[DFT (r2SCAN)] silver ruthenium oxide (Ag2Ru2O7) (#227), (211) facet: surface formation energy = 1.06 J/m²
[r2SCAN+rVV10] AlTeI (#62), (010) facet: surface formation energy = 0.11 J/m²
[DFT (r2SCAN)] Y5Si3H (P63/mcm): degree of elongation of the equilibrium particle shape = 1, Wulff shape flatness = 1.27, area fraction of the dominant facet family in the Wulff shape = 34 %, mean surface energy of the equilibrium morphology = 1.26 J/m², ΔEf (5 nm particle) = -0.587 eV/atom, equilibrium morphology sphericity = 0.96
[DFT (r2SCAN)] intermetallic WMo2Ni3Pd3 (#59), (111) facet, no spin: WF = 4.83 eV
[r2SCAN+rVV10] LiTlCa2O4 (I4/mmm): shear modulus G = 68 GPa, Young's modulus (Y) = 168 GPa
[DFT (r2SCAN)] BaCu2SiTe4 (#152): shear modulus G = 22 GPa, Young's modulus (Y) = 57 GPa
[DFT (r2SCAN)] Hf3Pb2C2 (R-3m), (0001) surface: surface formation energy = 0.11 J/m²
[RPBE] intermetallic Mn2RuAg (#123), (001) facet, slab: large: E_ads of OH (RPBE) = -0.66 eV, E_ads of N2 (RPBE) = -0.03 eV, E_ads(OH) − E_ads(N2) (RPBE) = -0.62 eV
[r2SCAN, against HSE06's band edges] lithium tantalum oxide (LiTa5O13) (#26), O monovacancy (VO): thermal ionisation energy of the V_O donor to the conduction band = 0.55 eV, depth of the deepest CTL from the closest band edge = 0.55 eV
[an optimally tuned hybrid with spin-orbit coupling] gallium sulfide (Ga2S3) (#44): theoretical band gap = 3.15 eV; vs observed: Ga2S3 (α): optical gap = 3.42 eV (77 K)
[r2SCAN+rVV10] Ho3PON4 (I4/mcm), (101) surface (remark: 4f levels left out): semilocal electron affinity χ = E_vac − EC = 2.78 eV, ionisation energy I at the semilocal level = 4.81 eV
[r2SCAN+U] Mg35Mn4GeO40 (#8): site magnetic moment (max.) = 4.22 μ_B, energy by which FM order is favored over the best competing order = -23 meV per magnetic atom
[DFT (r2SCAN)] LaInTiO5 (Pnma): enthalpy of formation = -2.98 eV/atom
[hybrid DFT (HSE06)] Li2Ba3H4OCl2 (#139): theoretical lowest direct bandgap = 3.99 eV
[r2SCAN+rVV10] copper beryllium gallium telluride (CuBe2GaTe4) (#82): shear modulus G = 35 GPa, Young's modulus (Y) = 88 GPa
[DFT (r2SCAN)] barium hafnium oxide (Ba6HfO8) (#225): incompressibility = 80 GPa
[DFT (r2SCAN)] V3Ru2Au2 (I4/mmm): incompressibility = 181 GPa
[DFT (r2SCAN)] intermetallic Ni4Ga4Sn (#129): ρ_calc = 8.64 g/cm3, energy above the convex hull of competing phases = 77 meV atom⁻¹, crystal binding energy relative to isolated atoms = 3.99 eV/atom, electronic density of states at the Fermi level N(EF) = 0.38 per eV per atom
[r2SCAN+U] iron chromium oxide (Fe2CrO4) (#91): O₂ evolution overvoltage = 1.00 V, ΔG_O* − ΔG_OH* = 1.98 eV, OH* binding free energy ΔG_OH = -0.32 eV
[DFT (r2SCAN)] intermetallic FeNi6Pt2 (#12), (001) facet, slab: large: r2SCAN-calculated oxygen adsorption energy ΔE_O = 0.91 eV
[HSE06+D3] Be2GeSiP4 (I-42m): theoretical band gap = 1.18 eV
[DFT (r2SCAN)] nickel telluride (NiTe) (#160), (10-10) facet, no spin: surface formation energy = 0.57 J/m²
[DFT (r2SCAN)] Mn8Si (Fmm2): volume = 13.5 A^3/atom
[r2SCAN+rVV10] lithium lanthanum tin telluride (LiLa3SnTe3) (#221): volume = 33.7 A^3/atom
[the study of adsorption in HSE06 (starting from r2SCAN's structures)] Ca2BeZn3P4 (C2/m), (001) surface: CO adsorption energy (HSE06) = -0.59 eV
[hybrid DFT (HSE06)] barium niobium oxide (BaNb2O6) (#147): volume = 15.6 A^3/atom; vs observed: BaNb2O6 (P21/c): volume = 13.86 Å³/atom (diffraction)
[r2SCAN+U] NiAl2O4 (P4122): site magnetic moment (max.) = 1.68 μ_B, saturation magnetization = 0.00 T, energy by which FM order is favored over the best competing order = -3 meV per magnetic atom
[hybrid DFT (HSE06)] wurtsalt ZnZrN2: theoretical band gap = 3.21 eV
[hybrid DFT (HSE06)] lithium calcium lutetium oxide (LiCaLu31O46) (#1): theoretical band gap = 2.10 eV
[G0W0 with the Wannier-Mott model (from r2SCAN)] chalcopyrite ZnGeP2 (#122) (remark: estimated for the indirect exciton, with the direct one at 2.08 eV, and with the binding by the Wannier-Mott model): theoretical optical band gap (G0W0-BSE) = 1.97 eV; vs observed: band gap = 2.2 eV (chalcopyrite, 298 K)
[DFT (r2SCAN)] lanthanum ruthenium aluminum silicide (LaRuAl4Si2) (#123): theoretical band gap = 0.00 eV
[r2SCAN+rVV10] Mg2ZnO3 (Immm): net magnetization = 0.00 μ_B/atom